{"formula": "CdMg3S2Se2", "sg": "Cmm2", "xc": "r²SCAN+D4", "calculated VBM–CBM gap [eV]": 2.79}
{"formula": "Ta5Al2C3", "sg": "R-3m", "case": "-2% biaxial strain in the (0001) plane", "xc": "MACE-MPA-0 (machine-learned potential)", "strain energy per atom [meV atom⁻¹]": 16.52, "⟨σ∥⟩ (tension positive) [GPa]": -9.995}
{"formula": "TiVSi4", "sg": "Amm2, #38", "case": "(001) biaxial strain, ε∥ = +3.6%, ε⊥ = 0", "xc": "LDA (VWN)", "density of states within about 0.2 eV of the Fermi energy [states/eV per atom]": 0.566}
{"formula": "strontium dioxide", "sg": "I4/mmm, #139", "xc": "DFT-LDA", "mean clamped-ion dielectric constant": 3.364, "mean long-wavelength refractive index": 1.834, "optical birefringence (extraordinary minus ordinary)": 0.076}
{"formula": "Ti3V3C4", "sg": "P3m1, #156", "xc": "r2SCAN meta-GGA", "remark": "doubtful", "E_form [eV per atom]": -0.68}
{"formula": "fluorite-type CoSi2", "sg": "Fm-3m", "case": "+0.8% biaxial strain in the (001) plane", "xc": "PET-MAD-S 1.6 (machine-learned potential)", "volume [Å^3/atom]": 12.5, "lab value": "unstrained CoSi2 (Fm-3m): volume 12.87 Å³/atom (diffraction)"}
{"formula": "AlInN2", "sg": "P3m1, #156", "xc": "RPBE", "volume [Å^3/atom]": 13.5}
{"formula": "BiGe2SbTe5", "sg": "P3m1, #156", "xc": "MS2", "calculated VBM–CBM gap [eV]": 0.48}
{"formula": "SnSiC2", "sg": "Pmm2, #25", "xc": "DFT (PBEsol)", "density of states within about 0.2 eV of the Fermi energy [states/eV per atom]": 0.344}
{"formula": "NaAgSc2Te4", "sg": "P4/mmm, #123", "xc": "DFT (PBE)", "density of states within about 0.2 eV of the Fermi energy [states/eV per atom]": 0.268, "G_Hill [GPa]": 23.56, "modulus of elasticity (Hill average) [GPa]": 61.28, "c11 [GPa]": 97.58, "c12 [GPa]": 21.07, "c13 [GPa]": 28.94}
{"formula": "Nb2W5", "sg": "C2/m, #12", "case": "biaxial ε∥ = -0.5%, (010) plane", "xc": "DFT (PBE)", "volume [Å^3/atom]": 16.6}
{"formula": "bcc cobalt metal", "xc": "DFT-LDA", "net magnetic moment μ [μ_B/atom]": 1.68, "lab value": "saturation moment per atom 1.41 μB (bcc)"}
{"formula": "PtSeTe", "sg": "P3m1, #156", "case": "external pressure of 1.5 GPa", "xc": "rVV10", "density of states within about 0.2 eV of the Fermi energy [states/eV per atom]": 0.351, "⟨vF⟩ [10⁵ m/s]": 5.007}
{"formula": "Li3Ag3PAs", "sg": "P3m1, #156", "xc": "DFT (PBEsol)", "a [Å]": 4.387, "length of lattice vector c [Å]": 7.816, "mass density [g/cc]": 5.740, "average nearest-neighbor distance [Å]": 2.567}
{"formula": "lithium metahafnate", "sg": "C2/c, #15", "xc": "DFT (PBEsol)", "E_form [eV per atom]": -2.91, "lab value": "formation enthalpy -1774 kJ/mol (monoclinic, 298 K)"}
{"formula": "Pb3SeO6", "sg": "Cmcm, #63", "case": "cell parameters taken from Pb3SO6", "xc": "r2SCAN meta-GGA", "remark": "doubtful", "directionally averaged hole effective mass (harmonic mean) [m₀]": 2.575}